Computed values

Within rVV10, triclinic BrCl4I3N4 (space group P-1, #2) is found to have a cell volume per atom of 29.6 Å³ per atom.

rhombohedral BaBr6KRbSr (space group R3, #146) was studied in r²SCAN, where its cell volume per atom equals 41.9 Å³ per atom.

Within PET-MAD-S 1.6 (machine-learned potential), Si (space group Ia-3) (-1% biaxial strain in the (111) plane) is found to have a cell volume per atom of 18.1 Å³ per atom. Experiment gives unstrained Si (Ia-3) a volume of 18.26 Å³/atom (diffraction).

tetragonal Al2CdW (space group I4/mmm, #139) was studied in optB88-vdW, where its cell volume per atom equals 16.7 Å³ per atom.

MoCr8 (space group I4/mmm) was studied in GGA-PBEsol, where its cell volume per atom equals 11.7 Å³ per atom.

orthorhombic Pd2W (space group Immm, #71) was studied in r2SCAN+D3(BJ), where its cell volume per atom equals 14.6 Å³ per atom.

orthorhombic Mo2O8Zr (space group Pmn21, #31) (-2% [001] uniaxial strain) was studied in r2SCAN+SOC, where its cell volume per atom equals 18.0 Å³ per atom. Experiment gives unstrained Mo2O8Zr (Pmn21) a volume of 17.87 Å³/atom (diffraction).

monoclinic Ba2PbSrTe4 (space group P2/m, #10) was studied in vdW-DF-cx, where its cell volume per atom equals 38.6 Å³ per atom.